DFT results

hexagonal TiMoAl in P63/mmc, hexagonal by PBEsol => formation enthalpy -0.3 eV/atom
tetragonal VO in P4/nmm, tetragonal, +1.5% [100]/[001] shear strain by HSE06 => lowest q = 0 optical phonon frequency ν_opt (minus sign if imaginary) 120.9 cm^-1
monoclinic Rb2ZrClI3Br2 in Cm, monoclinic by r2SCAN (remark: doubtful) => electron band mass 1.53 mₑ
AlIn3P2AsSb in P1 by PBEsol+D3 (remark: doubtful: it includes the strain energy of another functional's geometry) => formation energy referenced to the I-4 phases of In4P2AsSb and Al4P2AsSb -0.351 meV/atom
orthorhombic InGaS2Se in Cmc21, orthorhombic, -1.5% uniaxial deformation along [010] by r2SCAN+D3(BJ) => volume per atom 23 Å³/atom
rhombohedral Cd2Zn2S3Te in R3m, rhombohedral by LDA => volume per atom 23 Å³/atom
rhombohedral Ga4AlAs3Sb2 in R3m, rhombohedral by r2SCAN => cell parameter a 4.147 Å, cell length c 50.70 Å, crystal density 5.107 g/cm3, mean nearest-neighbor separation 2.502 Å
rhombohedral CrSiTe3 in R-3, rhombohedral, +2.4% uniaxial deformation along [1-100] by LDA => largest local spin magnetic moment μ_spin 3.003 Bohr magnetons; vs experiment: unstrained CrSiTe3 (rhombohedral van der Waals layered, R-3): ordered moment = 2.8 μB (single crystal, for Cr, 2 K, isothermal magnetization)